DFT results

trigonal Mo2S3Se3Sn in P3m1 was studied in HSE12, where its computed electronic band gap equals 0.00 eV.
tetragonal Mo5W2 in I4/mmm was studied in HSE12s, where its computed electronic band gap equals 0.00 eV.
orthorhombic scandium niobate in Cmmm (+1.6% uniaxial strain along [100]) was studied in evGW0@r2SCAN, where its computed electronic band gap equals 3.80 eV. In experiments on ScNbO4 (P2/c), the optical gap is 4.8 eV (from a fit with excitons, not a Tauc plot, at room temperature, by diffuse reflectance, on a powder).
orthorhombic InSc2Zn5 in Amm2 was studied in PBEsol, where its computed electronic band gap equals 0.00 eV.
nevskite (bismuth monoselenide) in P-3m1 (-0.75% uniaxial strain along [1-100]) was studied in rVV10, where its computed electronic band gap equals 0.00 eV.
trigonal Hg4S5Sn in P3m1 was studied in HSE06 (remark: doubtful), where its computed electronic band gap equals 0.28 eV.
AgCuO2 in P21/c (+1.8% shear strain between [100] and [010]) was studied in PBEsol, where its computed electronic band gap equals 0.00 eV.
Within HSE06, MnO3Ti-II (at 5 GPa) is found to have a computed electronic band gap of 3.03 eV.